Computed values

Compound, Symmetry, Case, Theory, Result, observed
LiAlS2, P3m1, +3% biaxial strain in the (0001) plane, PBEsol, unit-cell parameter a 3.866 Å; c-axis length 6.234 Å; density 2.017 g/cc; average nearest-neighbor distance 2.250 Å; shortest center-to-vertex distance in the S coordination polyhedron 2.136 Å; d_max from S to its first coordination shell 2.572 Å, -
silver subfluoride (Ag2F), "P-3m1, no. 164", -, r2SCAN, cell volume per atom 14.8 Å3/atom, volume 14.56 Å³/atom (diffraction)
orthorhombic Ba3Ti2SnO9, "Amm2, no. 38", uniaxial [001] strain of +0.8%, SevenNet-l3i5 (machine-learned potential), strain energy 0.485 meV per atom; axial stress under uniaxial loading (tensile positive) 1.420 GPa, -
monoclinic In4Ga3P6As, "Cm, no. 8", under +2.25% shear between [010] and [100], PBEsol, theoretical minimum direct band gap 0.686 eV, -